Co3NiCu2 in P-6m2
functional: HSE06
largest single-site spin moment (m<sub>max</sub>): 2.092 Bohr magnetons

RbCrSe2 in R3m, (11-20) surface, 5.7 Å film
functional: r2SCAN
remark: doubtful: the cell's symmetry or starting geometry may have kept it from a lower structure
largest single-site spin moment (m<sub>max</sub>): 3.334 Bohr magnetons

CaMnCl6 in C2, no. 5
functional: r2SCAN
largest single-site spin moment (m<sub>max</sub>): 2.994 Bohr magnetons

Fe<sub>6</sub>Co<sub>5</sub>Ni (10-10) in P-3m1, slab thickness = 3.4 Å
functional: r2SCAN
remark: doubtful: the result may have an error that comes from the set-up or the analysis
largest single-site spin moment (m<sub>max</sub>): 3.203 Bohr magnetons

Mn2NiO8 in P-3, sheet, 1 layer
functional: LDA+U
largest single-site spin moment (m<sub>max</sub>): 1.657 Bohr magnetons

VGeO4 in I41md
functional: HSE06
largest single-site spin moment (m<sub>max</sub>): 1.015 Bohr magnetons

B-type gadolinium oxide
functional: r2SCAN
largest single-site spin moment (m<sub>max</sub>): 6.754 Bohr magnetons

Ca<sub>3</sub>MnNiO<sub>6</sub> in R-3c
functional: PBEsol+U
remark: not the ground state
largest single-site spin moment (m<sub>max</sub>): 2.833 Bohr magnetons
experimental value: ordered moment 2.2 μB (for Mn, neutron powder diffraction)

orthorhombic perovskite barium titanate, Cd replacing Ti (CdTi), x_Cd = 8.33%
functional: r2SCAN
largest single-site spin moment (m<sub>max</sub>): 0.088 Bohr magnetons

Mg<sub>2</sub>MnI<sub>6</sub> in P-31m
functional: LAK
largest single-site spin moment (m<sub>max</sub>): 4.474 Bohr magnetons

Co<sub>4</sub>PtNi<sub>8</sub> in C2/m
functional: HSE12s
remark: doubtful: the cells may be in different spin or electronic states, so their differences needn't come from the stated change
largest single-site spin moment (m<sub>max</sub>): 2.448 Bohr magnetons

barium (Ba), (0001) slab, around 14 angstroms thick, outermost barium swapped out for europium
functional: PBEsol+SOC
largest single-site spin moment (m<sub>max</sub>): 6.722 Bohr magnetons
maximum on-site orbital magnetic moment (absolute value): 0.118 Bohr magnetons

Mg3VO4 in P2/c
functional: BEEF-vdW
largest single-site spin moment (m<sub>max</sub>): 2.434 Bohr magnetons

Rb2ReCl6 in Fm-3m, (111) surface, 23.0 Å film
functional: r2SCAN+D3(BJ)
remark: not the ground state
largest single-site spin moment (m<sub>max</sub>): 2.056 Bohr magnetons

La6IrO12 in R-3
functional: r2SCAN
largest single-site spin moment (m<sub>max</sub>): 1.399 Bohr magnetons

MnS<sub>6</sub>F<sub>2</sub> in C2/m, two-dimensional (2D) nanosheet, layer number N = 1
functional: PBEsol+SOC
remark: not the ground state
largest single-site spin moment (m<sub>max</sub>): 4.476 Bohr magnetons
maximum on-site orbital magnetic moment (absolute value): 0.001 Bohr magnetons

SrMnF6 in R-3m, S substituting for F, 1 in 24
functional: r2SCAN
largest single-site spin moment (m<sub>max</sub>): 2.611 Bohr magnetons

Co<sub>6</sub>Ga<sub>5</sub>Ge in Cmmm
functional: LDA
remark: doubtful: the smearing may have much effect on the result
largest single-site spin moment (m<sub>max</sub>): 0.002 Bohr magnetons

CdCo2F6 in P-31m, (10-10) surface, 4.5 Å film
functional: HSE06
largest single-site spin moment (m<sub>max</sub>): 2.620 Bohr magnetons

Sr<sub>2</sub>FeNiO<sub>6</sub> in Fm-3m, neutral O monovacancy (VO), 40 atoms/cell
functional: HSEsol
largest single-site spin moment (m<sub>max</sub>): 3.314 Bohr magnetons

PbMn<sub>2</sub>Cl<sub>6</sub> (10-11) in P-31m, slab thickness = 12.4 Å
functional: HSE12s
largest single-site spin moment (m<sub>max</sub>): 4.648 Bohr magnetons

HfVO<sub>4</sub> in C2/m
functional: HSE06
largest single-site spin moment (m<sub>max</sub>): 0.793 Bohr magnetons

VPt<sub>4</sub>S<sub>3</sub>Se<sub>7</sub> in Cm, two-dimensional (2D) nanosheet, layer number N = 1
functional: rVV10
largest single-site spin moment (m<sub>max</sub>): 1.163 Bohr magnetons

kagome-staircase nickel orthovanadate
functional: r2SCAN+rVV10
largest single-site spin moment (m<sub>max</sub>): 1.635 Bohr magnetons
experimental value: ordered moment 2.4 μB (single crystal, for Ni, 0.1 K, single-crystal neutron diffraction)